Computed values

Calculations on cubic double perovskite strontium aluminum niobate (uniaxial [111] strain of +3.6%, laterally clamped) with HSE06 yield a mean nearest-neighbour distance of 2.109 Å, a shortest bond length from Sr to its first coordination sphere of 2.747 Å and a maximum first-shell Sr–neighbour separation r_max of 2.831 Å.
With r2SCAN, we obtain for CrAs2 (space group Pnnm) (remark: not the ground state) a max. atomic spin moment ms of 3.076 μB and a total energy with respect to the C2/m structure of -211.6 meV atom⁻¹.
With SOGGA, we obtain for CdZnSSe (space group R3m, rhombohedral) (under +1.12% shear between [11̄00] and [0001]) a calculated smallest direct gap of 0.668 eV. As measured, Cd0.5Zn0.5S0.5Se0.5 (wurtzite, P63mc) has a band gap of 2.43 eV (film, 300 K, optical transmission).
Calculations on NaLiSn2Cl6 (space group R3) with vdW-DF2 yield a hole effective mass (harmonic mean over directions) of 1.731 m_0.
With r2SCAN, we obtain for TiMnAu₆ (space group P4/mmm, tetragonal) an electronic density of states near the Fermi level (within about 0.2 eV) of 0.608 states/eV per atom, a spin polarisation of the electronic states near the Fermi level of 11.99 % and a max. atomic spin moment ms of 4.360 μB.
With LDA, we obtain for orthorhombic beryllium silicon nitride (space group Pna2₁, orthorhombic) ((010)-plane biaxial strain: -1%) a hole effective mass (harmonic mean over directions) of 0.774 m_0.
With HSE06, we obtain for Na₂AgTlF₆ (space group R3, rhombohedral) ((112̄0)-plane biaxial strain: -2%) a calculated smallest direct gap of 2.911 eV, a strain-induced change in total energy of 2.484 meV atom⁻¹ and a ⟨σ∥⟩ (tension positive) of -1.074 GPa.
With PBEsol, we obtain for CoPtAs (space group P4/nmm, tetragonal) a calculated bandgap of 0.00 eV.
With PET-OMAD-S (machine-learned potential), we obtain for Rh3ReAs4 (space group Pm) (-2% biaxial strain in the (001) plane) a volume of 15.1 Å^3/atom.
Calculations on C22H12Te4 (space group P-1) with r²SCAN+D3(BJ) yield a crystallographic density Dx of 2.693 g/cm^3, a mean nearest-neighbour distance of 1.270 Å, a unit cell dimension a of 6.306 Å, a lattice parameter b of 8.724 Å and an average nearest-neighbor distance at the 2-coordinate Te site of 2.101 Å.
With DD-r²SCANH, we obtain for CS₁₄ (space group R3̄m, rhombohedral) (external pressure of 3 GPa) a calculated bandgap of 3.69 eV.
With LDA, we obtain for V₄CoNi₃Si₄ (space group Pmm2, orthorhombic) an electronic density of states near the Fermi level (within about 0.4 eV) of 0.671 states/eV per atom.
With r2SCAN, we obtain for Ti₄PtGa (space group I422, tetragonal) an E_form of -0.50 eV per atom.
Calculations on C₇H₈S (space group P2₁, monoclinic) (external pressure of 6 GPa) with HSE06+BSE yield a binding energy E_bind of the lowest momentum-direct exciton of 0.670 eV and a refractive index n at 589 nm with electron-hole interaction of 2.055.
Calculations on CsNa₂P (space group Fm3̄m, cubic) with LDA (remark: without LO-TO splitting) yield an ω_max(Γ) of 148 cm⁻¹.
With HSE06, we obtain for Mo₂C (dimolybdenum carbide) (space group Pbcn, orthorhombic) ((100)-plane biaxial strain: +1.5%) a calculated bandgap of 0.00 eV. In experiments on unstrained Mo2C (alpha-Mo2C, orthorhombic, Pbcn), the band gap is 0 eV (a metal, no gap).
Calculations on Ba₂Al₃FeO₈ (space group P3, trigonal) with r2SCAN (remark: doubtful) yield a hole effective mass (harmonic mean over directions) of 2.383 m_0.
Calculations on Mo₂Re₂S₇Se (space group P3m1, trigonal) (external pressure of 1 GPa) with r²SCAN+D3(BJ) yield a ΔV/V of -2.261 %.
Calculations on PF₃ (trifluorophosphine) (space group P6₃, hexagonal) (external pressure of 1 GPa) with DD-r²SCANH yield a calculated smallest direct gap of 10.64 eV.
Calculations on CuSnSb (space group P3m1, trigonal) with SevenNet-l3i5 (machine-learned potential) (remark: doubtful: it relaxed to a cell whose proportions differ from the given one's by over 8%) yield a volume of 25.0 Å^3/atom.
With PBEsol+DMFT, we obtain for CuMoSe₃Te (space group Pm, monoclinic) a largest long-lived d-shell local moment in the paramagnetic state of 0.242 μB, a largest equal-time local magnetic moment of any d shell of 1.814 μB and a quasi-particle mass in units of the bare band mass of 1.101.
Calculations on VSnO₄ (space group Pmn2₁, orthorhombic) with PBEsol+DMFT yield a largest long-lived d-shell local moment in the paramagnetic state of 0.969 μB and a largest equal-time local magnetic moment of any d shell of 1.548 μB.
With B3PW91, we obtain for BaTi₂O₅ (barium dititanate) (space group Pnma, orthorhombic) ((100)-plane biaxial strain: -0.75%) a calculated smallest direct gap of 4.947 eV.
Calculations on Pt₇Cu (space group Fm3̄m, cubic) (uniaxial strain ε = -1% along [111]) with r2SCAN yield a volume of 14.9 Å^3/atom. Experimentally, unstrained Pt7Cu (Fm-3m) has a volume of 14.77 Å³/atom (diffraction).
Calculations on RbMgBiCl₆ (space group P312, trigonal) (external pressure of 4.5 GPa) with PBEsol yield a calculated smallest direct gap of 3.798 eV.
Calculations on NaLiZnTe₂ (space group P3m1, trigonal) ((0001)-plane biaxial strain: -1.5%) with r2SCAN yield an effective mass of electrons of 0.15 m_0.
With PBEsol, we obtain for Co3Ni5Si4 (space group P3m1) (on the lattice of Co3Ni5Ge4) a calculated bandgap of 0.00 eV.
Calculations on VTaSiC₃ (space group P3m1, trigonal) (uniaxial strain ε = +1% along [11̄00]) with CHGNet 0.3.0 (machine-learned potential) yield a volume of 12.0 Å^3/atom.
Calculations on kesterite Cu2ZnSiS4 (space group I-4) (on the lattice of Cu2ZnGeS4) with TASK yield an effective mass of electrons of 0.29 m_0.
Calculations on orthorhombic CsPbBr3 (space group Pnma) (-1.6% uniaxial strain along [010]) with HSE06 yield an optical absorption threshold at 10 per micron of 4.648 eV, a R(589 nm) of 11.50 %, a refractive index at 589 nm of 2.026, an absorption index k at 589 nm of 0.000, a refractive index at 193 nm of 1.799 and an absorption index k at 193 nm of 1.515.
With WC, we obtain for YbPt (space group Pm3̄m, cubic) ((111)-plane biaxial strain: +2.4%) (remark: doubtful: the average over energy may be far from the value at the Fermi level itself, and can even change the other way) an electronic density of states near the Fermi level (within about 0.2 eV) of 10.41 states/eV per atom.
With PET-OMat-S (machine-learned potential), we obtain for U₂Cu₄Bi₅ (space group I4/mmm, tetragonal) (remark: not the ground state) a C44 of 19.70 GPa, a Voigt-Reuss-Hill Poisson ratio ν_VRH of 0.342, an aggregate compressional wave velocity VP of 2.858 km s⁻¹, an isotropic aggregate VS of 1.401 km s⁻¹ and a Debye temperature derived from elastic moduli of 163.5 K.